Simulation summary

PuSi [Pnma]; PBEsol+SOC; total magnetic moment per atom 2.6 Bohr magnetons per atom; vs experiment: saturation moment per atom = 0.165 μB (saturation magnetisation)
Co2IrW [Cmcm], +1.6% equibiaxial strain in (010); DFT (PBEsol); total magnetic moment per atom 0.1 Bohr magnetons per atom
ScIrBa2O6 [I4/mmm]; DFT (r2SCAN); total magnetic moment per atom 0.2 Bohr magnetons per atom
Mn3Se4 [P63/m]; SCAN+rVV10; total magnetic moment per atom 1.5 Bohr magnetons per atom
CoBaO2 [Cmme], +1.5% equibiaxial strain in (010); DFT (PBEsol); total magnetic moment per atom 0.0 Bohr magnetons per atom
Cu7Co [I4/mmm]; BEEF-vdW; total magnetic moment per atom 0.0 Bohr magnetons per atom
Pd2FeTi [I4/mmm]; DFT-LDA; total magnetic moment per atom 0.6 Bohr magnetons per atom
V4Pd3Pt [Fmm2], on the lattice of Ti4Pd3Pt; DFT (PBEsol); total magnetic moment per atom 0.2 Bohr magnetons per atom